Calculated properties

At the DD-RSH-CAM level, Ge substituting for Zn in Cu2ZnSiS4 (space group Pmn21) (1 in 4) shows a calculated largest spacing between adjacent energy levels near the Fermi level of 2.871 eV and a calculated energy of the lowest unoccupied state relative to the highest occupied state of 2.871 eV. Experimentally, undoped Cu2ZnSiS4 (orthorhombic, wurtzite-derived, Pmn21) has a band gap of 3.25 eV.

At the HSE06 level, Na substituting for Ca in antiperovskite Ca3SnO (space group Pm-3m) (4.76% Na) shows a calculated largest spacing between adjacent energy levels near the Fermi level of 0.354 eV and a calculated energy of the lowest unoccupied state relative to the highest occupied state of 0.000 eV.

At the SCAN level, a neutral rubidium-on-cesium antisite defect (Rb_Cs) in Y2RbCsSe4 (space group #187) (32-site supercell) shows a calculated largest spacing between adjacent energy levels near the Fermi level of 2.332 eV and a calculated energy of the lowest unoccupied state relative to the highest occupied state of 2.332 eV.

According to r2SCAN50, a niobium-for-aluminum substitution (Nb_Al) in aluminium nitride (substitution level 1/24) (remark: doubtful) has a calculated largest spacing between adjacent energy levels near the Fermi level of 5.464 eV. Measurements on undoped AlN (wurtzite, P63mc) find a band gap of 6.0 eV (300 K).

At the HSE06 level, a lutetium-for-gadolinium substitution (Lu_Gd) in gadolinium titanate pyrochlore (substitution level 1/8) shows a calculated largest spacing between adjacent energy levels near the Fermi level of 4.447 eV, a calculated energy of the lowest unoccupied state relative to the highest occupied state of 4.447 eV, a total spin moment ms of the cell of 49 μB and a max. atomic spin moment ms of 6.835 μB. Experimentally, undoped Gd2Ti2O7 (cubic pyrochlore, Fd-3m) has a band gap of 3.5 eV.

According to HSE06, a bromine-for-sulfur substitution (Br_S) (site 2 of 3) in Zn5BeS3Se3 (space group #8) (substitution level 1/9) has a calculated largest spacing between adjacent energy levels near the Fermi level of 2.707 eV and a calculated energy of the lowest unoccupied state relative to the highest occupied state of 0.000 eV.

At the HSE06 level, a titanium-for-scandium substitution (Ti_Sc) (next to 6 C) in Al2ScCNO (space group #166) (substitution level 1/6) (remark: doubtful: the moment doesn't fit the electron count, so bands are partly filled on this k-mesh) shows a calculated largest spacing between adjacent energy levels near the Fermi level of 0.314 eV, a calculated energy of the lowest unoccupied state relative to the highest occupied state of 0.000 eV, a total spin moment ms of the cell of 0.500 μB and a max. atomic spin moment ms of 0.303 μB.

At the HSE06 level, BaO6Br2 (space group #15) shows a calculated largest spacing between adjacent energy levels near the Fermi level of 5.997 eV and a calculated energy of the lowest unoccupied state relative to the highest occupied state of 5.997 eV.

According to HSE06, Y substituting for Zr in MgZrIrAl (space group F-43m) (1 in 8) has a calculated largest spacing between adjacent energy levels near the Fermi level of 1.234 eV and a calculated energy of the lowest unoccupied state relative to the highest occupied state of 0.000 eV.

At the HSE06 level, Ti2HfSiO8 (space group #44) shows a calculated largest spacing between adjacent energy levels near the Fermi level of 3.375 eV and a calculated energy of the lowest unoccupied state relative to the highest occupied state of 3.375 eV.

At the DD-RSH-CAM level, a selenium-for-germanium substitution (Se_Ge) in chalcopyrite zinc germanium diarsenide (substitution level 1/8) shows a calculated largest spacing between adjacent energy levels near the Fermi level of 0.389 eV and a calculated energy of the lowest unoccupied state relative to the highest occupied state of 0.389 eV. When undoped ZnGeAs2 (I-42d) is measured, the band gap is 1.15 eV.

According to HSE06, a neutral lead monovacancy (V_Pb) (next to 4 S and 2 Se) in Pb4S3Se (space group #2) (32-site supercell) has a calculated largest spacing between adjacent energy levels near the Fermi level of 1.041 eV and a calculated energy of the lowest unoccupied state relative to the highest occupied state of 0.000 eV.

At the GW (G0W0 from r2SCAN) level, Pd substituting for Al in YAlO3 (space group Pnma) (25% Pd) (remark: doubtful) shows a calculated largest spacing between adjacent energy levels near the Fermi level of 2.694 eV.

According to HSE06, NaIn2GaF6 (space group Fm-3m) has a calculated largest spacing between adjacent energy levels near the Fermi level of 4.092 eV and a calculated energy of the lowest unoccupied state relative to the highest occupied state of 4.092 eV.

According to r2SCAN+D3(BJ), Sb2SSeTe (space group #1) has a calculated largest spacing between adjacent energy levels near the Fermi level of 0.278 eV and a calculated energy of the lowest unoccupied state relative to the highest occupied state of 0.278 eV.

At the rVV10 level, PbGe2Br6 (space group #166) shows a calculated largest spacing between adjacent energy levels near the Fermi level of 1.937 eV and a calculated energy of the lowest unoccupied state relative to the highest occupied state of 1.937 eV.

At the r2SCAN+D3(BJ) level, a neutral gallium monovacancy (V_Ga) (site 2 of 3) in Ga3InAs4 (space group #156) (32-site supercell) shows a calculated largest spacing between adjacent energy levels near the Fermi level of 0.412 eV and a calculated energy of the lowest unoccupied state relative to the highest occupied state of 0.000 eV. Experimentally, In0.25Ga0.75As (alloy, F-43m) has a band gap of 1.18 eV (film, strained on GaAs, optical measurement).

According to HSE06, a neutral magnesium-on-mercury antisite defect (Mg_Hg) (site 1 of 2) in ZnHg2Mg3Te6 (space group #156) (36-site supercell) has a calculated largest spacing between adjacent energy levels near the Fermi level of 1.263 eV and a calculated energy of the lowest unoccupied state relative to the highest occupied state of 1.263 eV.

According to rev-vdW-DF2, Cl substituting for Te (next to 3 As) in Ge2As2Te5 (space group P-3m1) (20% Cl) has a calculated largest spacing between adjacent energy levels near the Fermi level of 0.403 eV and a calculated energy of the lowest unoccupied state relative to the highest occupied state of 0.000 eV.

At the r²SCAN level, Sn substituting for Fe in FeSO4F (space group C2/c) (1 in 4) (remark: not the ground state) shows a calculated largest spacing between adjacent energy levels near the Fermi level of 1.625 eV and a calculated energy of the lowest unoccupied state relative to the highest occupied state of 0.024 eV.

According to HSE06, an oxygen-for-fluorine substitution (O_F) (7-fold site) in Ag6SrF8 (space group #148) (substitution level 1/24) (remark: doubtful) has a calculated largest spacing between adjacent energy levels near the Fermi level of 1.067 eV.

At the HSE06 level, a neutral S vacancy (6-fold site) in Mn2Ga2S5 (space group P-3m1) (36-atom cell) (remark: not the ground state; doubtful: the moment doesn't fit the electron count, so bands are partly filled on this k-mesh) shows a calculated largest spacing between adjacent energy levels near the Fermi level of 0.433 eV, a calculated energy of the lowest unoccupied state relative to the highest occupied state of 0.000 eV, a total spin moment ms of the cell of 38.52 μB and a max. atomic spin moment ms of 4.490 μB. As measured, undoped Mn2Ga2S5 (P-3m1) has a band gap of 1.58 eV (powder, diffuse reflectance).

At the DD-RSH-CAM level, an iron-for-zinc substitution (Fe_Zn) (site 3 of 3) in Zn5S2Se3 (space group #8) (substitution level 1/15) shows a calculated largest spacing between adjacent energy levels near the Fermi level of 3.173 eV, a calculated energy of the lowest unoccupied state relative to the highest occupied state of 3.173 eV, a total spin moment ms of the cell of 4 μB and a max. atomic spin moment ms of 3.686 μB. In experiments on ZnS0.4Se0.6 (alloy, F-43m), the band gap is 2.83 eV (film, optical transmittance).

According to HSE06, a copper-for-nickel substitution (Cu_Ni) (site 2 of 2) in kagome-staircase nickel orthovanadate (substitution level 1/6) (remark: doubtful) has a calculated largest spacing between adjacent energy levels near the Fermi level of 2.904 eV. In the lab, undoped Ni3V2O8 (Kagome staircase, commensurate antiferromagnetic state, Cmce) shows a band gap of 2.35 eV (single crystal, 1.6 K, optical absorption).

According to HISS, a gold-for-zinc substitution (Au_Zn) in LiNbO3-type zinc metagermanate (substitution level 1/8) has a calculated largest spacing between adjacent energy levels near the Fermi level of 3.124 eV, a calculated energy of the lowest unoccupied state relative to the highest occupied state of 3.124 eV, a total spin moment ms of the cell of 1 μB and a max. atomic spin moment ms of 0.607 μB.

At the HSE06 level, a germanium-for-lead substitution (Ge_Pb) in PbK2SeTe (space group #2) (substitution level 1/6) shows a calculated largest spacing between adjacent energy levels near the Fermi level of 1.533 eV and a calculated energy of the lowest unoccupied state relative to the highest occupied state of 1.533 eV.

At the r²SCAN level, stannite copper cobalt germanium sulfide (remark: not the ground state) shows a calculated largest spacing between adjacent energy levels near the Fermi level of 0.328 eV and a calculated energy of the lowest unoccupied state relative to the highest occupied state of 0.328 eV.

At the r²SCAN level, a selenium-for-sulfur substitution (Se_S) in TaAgRb2S4 (space group #2) (substitution level 1/16) shows a calculated largest spacing between adjacent energy levels near the Fermi level of 2.809 eV and a calculated energy of the lowest unoccupied state relative to the highest occupied state of 2.809 eV.

According to LC-ωPBE, CsGdS2 (space group R-3m) has a calculated largest spacing between adjacent energy levels near the Fermi level of 7.500 eV, a calculated energy of the lowest unoccupied state relative to the highest occupied state of 7.500 eV and a max. atomic spin moment ms of 6.988 μB.

At the DD-r2SCANH level, Na substituting for K in RbKHgTe (space group F-43m) (1 in 8) shows a calculated largest spacing between adjacent energy levels near the Fermi level of 2.772 eV and a calculated energy of the lowest unoccupied state relative to the highest occupied state of 2.772 eV.

According to HSE06, an antimony-for-germanium substitution (Sb_Ge) (site 1 of 2) in ZnMgGe3O8 (space group #8) (8.33% Sb doping) has a calculated largest spacing between adjacent energy levels near the Fermi level of 3.942 eV and a calculated energy of the lowest unoccupied state relative to the highest occupied state of 0.000 eV.

At the HSE06 level, a silicon-for-carbon substitution (Si_C) in dolomite-type MgSrC2O6 (substitution level 1/8) shows a calculated largest spacing between adjacent energy levels near the Fermi level of 6.481 eV and a calculated energy of the lowest unoccupied state relative to the highest occupied state of 6.481 eV.